Simulation summary

Within rVV10, orthorhombic benzene (space group #61) ((010) biaxial strain, ε = +0.75%) is found to have a volume of 9.4 Å³/atom. Experimentally, unstrained C6H6 (Pbca) has a volume of 10.30 Å³/atom (150 K, diffraction).
Within DFT-r2SCAN, monoclinic hafnium sesquioxide (space group #12) (-1.5% axial strain in the [010] direction) is found to have a volume of 12.8 Å³/atom.
Within r²SCAN+D3(BJ), rhombohedral As8Te3 (space group #166) (at p = 1 GPa) is found to have a volume of 23.5 Å³/atom.
Within PET-OMat-S (machine-learned potential), CoRhAl (space group P3m1) is found to have a bulk elastic modulus of 162 GPa.
triclinic Sr2Te3 (space group #2) was studied in AFQMC, where its cohesive energy equals 3.578 eV/atom.
orthorhombic Ba2Sr2Se3Te (space group #47) (+2% equibiaxial strain in (001), other strain components zero) was studied in sX-LDA, where its calculated E_g equals 2.31 eV.
Within DFT-PBEsol, rhombohedral IrNi2AgO6 (space group #146) is found to have an average DOS within approximately ±0.2 eV of the Fermi level of 0.719 states/eV per atom, a spin polarisation of the electronic states near the Fermi level of -12.66 % and a maximum local spin moment of 1.028 μ_B.
Within PBEsol+DMFT, Hf2TaMn3 (space group R-3m) is found to have a largest screened d-shell local moment in the paramagnetic phase of 1.011 μ_B, a highest instantaneous on-site magnetic moment of the d electrons of 2.292 μ_B and a quasiparticle mass enhancement 1/Z of 2.095.
triclinic C16H10O4S10 (space group #2) was studied in r²SCAN+D3(BJ), where its maximum distance from C to its first-shell neighbors equals 1.498 Å.
monoclinic Fe3Ru5 (space group #10) was studied in MACE-MPA-0 (machine-learned potential), where its bulk elastic modulus equals 221 GPa.
Within r²SCAN-L, monoclinic W2N3I3 (space group #6) (remark: doubtful) is found to have an average DOS within approximately ±0.2 eV of the Fermi level of 0.459 states/eV per atom.
Within DFT-HSE06, tetragonal MnIr3 (space group #139) (↑↑↓ spin order) is found to have an average DOS within approximately ±0.4 eV of the Fermi level of 0.519 states/eV per atom, a spin polarisation of the electronic states near the Fermi level of 6.62 % and a maximum local spin moment of 3.936 μ_B.
monoclinic Co5Ni7 (space group #12) was studied in MEAM (force field), where its volume equals 11.0 Å³/atom.
orthorhombic MgPb2 (space group #62) was studied in DFT-HSE06, where its volume equals 27.9 Å³/atom.
rhombohedral Y3AlO6 (space group #146) (at p = 6 GPa) was studied in AM05 (remark: doubtful), where its directionally averaged hole effective mass (harmonic mean) equals 2.078 m_e.
Within GFN1-xTB (tight binding), orthorhombic BAl6P2As5 (space group #44) ((001) biaxial strain, ε = +0.5%) is found to have a volume of 20.3 Å³/atom.
Within AM05, orthorhombic Ti2VSi3 (space group #38) ((010) biaxial strain, ε = +0.5%) is found to have an average DOS within approximately ±0.2 eV of the Fermi level of 0.645 states/eV per atom, a strain energy per atom of 0.475 meV/atom and a half-trace of the in-plane stress tensor (compression negative) of 1.148 GPa.
Within DFT-PBEsol, tetragonal TaMnPd6 (space group #123) (at p = 15 GPa) is found to have a magnetization M of 0.56 μ_B/atom.
hexagonal Fe2AsTe (space group #194) was studied in DFT-PBEsol, where its lowest q = 0 optical phonon frequency ν_opt (minus sign if imaginary) equals 82.39 1/cm.
Within DD-RSH-CAM, hexagonal CdSnSSe (space group #186) is found to have a calculated E_g^dir of 1.060 eV and an optical transition energy (median) of 4.497 eV.
Within PBEsol+DMFT, D022 Mn3Ga (space group I4/mmm) (remark: not the ground state) is found to have a largest screened d-shell local moment in the paramagnetic phase of 1.982 μ_B and a highest instantaneous on-site magnetic moment of the d electrons of 2.658 μ_B.
Within DFT-PBEsol, monoclinic CeSb5 (space group #12) is found to have an average DOS within approximately ±0.4 eV of the Fermi level of 1.301 states/eV per atom.
hexagonal tellurium disulfide (space group #194) was studied in DFT-PBEsol, where its calculated E_g^dir equals 0.969 eV.
LuSe5 (space group Cmcm) (+3% biaxial strain in the (010) plane, other dimensions held) was studied in TM, where its average DOS within approximately ±0.4 eV of the Fermi level equals 0.586 states/eV per atom.
trigonal BaRhO6Br (space group #149) was studied in MACE-MPA-0 (machine-learned potential), where its lowest q = 0 optical phonon frequency ν_opt (minus sign if imaginary) equals -114.7 1/cm.
FeCoZn (space group P63/mmc) (on the lattice of FeCoSi) was studied in PBEsol+DMFT, where its largest screened d-shell local moment in the paramagnetic phase equals 2.114 μ_B and its highest instantaneous on-site magnetic moment of the d electrons equals 2.454 μ_B.
Within DFT-r2SCAN, GdOH (space group R-3m) (on the lattice of AcOH) is found to have a calculated E_g of 2.85 eV.
Sn5C4O (space group R-3m) was studied in DFT-PBEsol, where its average DOS within approximately ±0.2 eV of the Fermi level equals 0.193 states/eV per atom, its shear modulus (VRH average) equals 51.28 GPa, its Hill-averaged Young's modulus equals 136.9 GPa, its C11 equals 272.6 GPa, its C12 equals 82.99 GPa and its C13 equals 63.45 GPa.
rhombohedral La2LuNi9 (space group #166) was studied in DFT-r2SCAN, where its heat of formation equals -0.30 eV/atom.
Within DFT-r2SCAN, rhombohedral Co3Ga2Zn2 (space group #166) (constrained to the Co3Ga2Al2 lattice) (remark: doubtful: the average over energy may be far from the value at the Fermi level itself, and can even change the other way) is found to have an average DOS within approximately ±0.2 eV of the Fermi level of 0.791 states/eV per atom.
LuZr4TiGe4 (space group P4/m) was studied in AM05, where its volume equals 18.9 Å³/atom.
monoclinic MgNi2O3 (space group #12) was studied in vdW-DF-cx, where its maximum local spin moment equals 1.434 μ_B.